Computed values

Ge2PBr, S_Br center in a sheet, 1 out of 8 by PBE (remark: doubtful) -> net spin magnetization integrated over the cell 0.310 μ_B, maximum spin magnetic moment on a single atom 0.025 μ_B
CrMo3C2N2 (P-3m1) by PBEsol (remark: doubtful) -> compression modulus 379 GPa
Hf2N2Se (P-3m1), (10-11) facet, d_slab = 11.2 Å by PET-OMat-S (machine-learned potential) -> surface energy 1.67 J m-2
ordered In0.6Ga0.4Sb0.4As0.6 (Cm) by RPBE -> theoretical highest occupied to lowest unoccupied eigenvalue gap 0.000 eV
M'-YTaO4, (010) facet, d_slab = 16.3 Å by PBEsol -> theoretical lowest direct band-gap energy E_dir 4.220 eV; vs experiment: bulk YTaO4 (C2/c): optical gap 5.0 eV (single crystal, absorption edge from Tauc plots of polarized transmittance)
YScGeSiO7 (P1) by SevenNet-0+D3(BJ) (machine-learned potential) -> average volume per atom 12.8 Å³/atom
B2PN, 2D form by PBE -> EA 3.17 eV
rutile GeO2 (P42/mnm), (100) surface, 11.2 Å film by HSE06 -> theoretical lowest direct band-gap energy E_dir 3.546 eV; vs experiment: bulk GeO2 (rutile, P42/mnm): band gap 4.68 eV
GeSc2SeTe3 (Imm2), (010) surface, 5.9 Å film by PBEsol -> EA 4.13 eV
ordered NaTa0.5Nb0.5O3 (R-3), (11-20) facet, d_slab = 11.0 Å by PBEsol -> theoretical lowest direct band-gap energy E_dir 2.855 eV
MoN (P6_3/mmc), Nb_Mo center (site 2 of 2), 1 out of 16 by PET-OMAD-S (machine-learned potential) -> substitution energy -1.36 eV
SnNbVS6 (Cm), 2D form, 1-layer-thick film by PBE+D3(BJ) -> theoretical electronic band gap 0.00 eV
AlCo (P-6m2), (11-20) facet, d_slab = 5.4 Å by PBE -> electronic density of states near the Fermi level (within about 0.2 eV) 0.942 states/eV per atom, spin polarization ratio near the Fermi energy -37.85 %, maximum spin magnetic moment on a single atom 1.115 μ_B
ordered Hf0.4Zr0.6N (R-3m), O_N center (site 3 of 3), 6.67% O-doped by PBEsol -> lattice constant a 3.200 Å, cell parameter along the c axis 39.38 Å, mean dopant-site bond length (CN = 6) 2.336 Å, atomic volume change ΔΩ/Ω_0 0.064 %
BaSr2Ti3O9 (Cmmm), neutral V_O center (site 2 of 4), cell size N_atoms = 30 by PBE+rVV10L (remark: doubtful: the moment doesn't fit the electron count, so bands are partly filled on this k-mesh) -> net spin magnetization integrated over the cell 1.197 μ_B, maximum spin magnetic moment on a single atom 0.187 μ_B
perovskite KMgF3 (Pm-3m), Cu substituting for Mg, 25% Cu by PBE -> net spin magnetization integrated over the cell 1 μ_B, maximum spin magnetic moment on a single atom 0.762 μ_B
Ge3SSeTe (Cm), (010) surface, 4.0 Å film by LDA -> ionization energy 5.12 eV
BiSbSeTe2 (R3m) by r2SCAN+D4 -> reciprocal of the direction-averaged inverse hole effective mass 0.076 mₑ
Heusler Co2FeSi, (110) facet, d_slab = 6.0 Å by LDA -> magnetic moment 1.17 μ_B/atom
Hf2Te2H3F (Fmmm) by PET-MAD-S 1.6 (machine-learned potential) -> θ_D from the mean sound velocity 251.4 K
WTe2 (R3m), 2D form, 1-layer-thick film by PBE -> EA 3.66 eV
rocksalt CsCl (Fm-3m), (001) facet, d_slab = 3.5 Å by HSE06@PBE -> ionization energy 6.66 eV; vs experiment: CsCl (Pm-3m): ionisation energy 7.71 eV (photoelectric threshold)
MoW2O9 (P-3m1) by PBE (remark: doubtful: it includes the strain energy of another functional's geometry) -> excess enthalpy over a mechanical mixture of Pm-3m WO3 and Pm-3m MoO3 1.785 meV/atom
Cr3GeN (P-42_1m), (100) facet, d_slab = 10.6 Å by PBE (remark: doubtful) -> average nearest-neighbor distance ⟨d_NN⟩ 2.008 Å, vertical distance between the film's topmost and bottommost nuclei 9.249 Å, separation of the closest pair of atoms 1.802 Å
4H-SiC by PW91 -> theoretical lowest direct band-gap energy E_dir 3.366 eV; vs experiment: SiC (3C, F-43m): smallest direct gap 6.0 eV (298 K)
ordered Si1.5Ge1.5N4 (Pm), neutral V_Si center (site 1 of 3), 28 atoms per supercell, pure elements as reference by PBEsol+D3(BJ) (remark: doubtful: it includes the strain energy of another functional's geometry) -> formation energy 12.01 eV
ordered Ni2Ge0.5Si0.5 (Pmn2_1), (010) facet, d_slab = 10.0 Å by BLYP -> electronic density of states near the Fermi level (within about 0.2 eV) 0.613 states/eV per atom
ordered Sn0.4Si0.6 (R3m), neutral V_Si center (site 2 of 6), cell size N_atoms = 30 by PBEsol -> average outward relaxation of the first-neighbor shell around the defect -0.386 Å, largest displacement of a host atom 0.491 Å
KBiF6 (Ia-3), neutral V_Bi center, cell size N_atoms = 32 by PBEsol+D3(BJ) -> net spin magnetization integrated over the cell 5 μ_B, maximum spin magnetic moment on a single atom 0.815 μ_B
In3PAsSb (Imm2), (100) facet, d_slab = 6.6 Å by PBE -> surface energy 0.46 J m-2
WMoS2Se2 (Cm), sheet, 3 layers by r2SCAN+D3(BJ) -> EA 4.13 eV
Al2AsBi (R3m) by r²SCAN (remark: doubtful: the gap is so narrow that the bands may be crossed or inverted) -> theoretical lowest direct band-gap energy E_dir 0.097 eV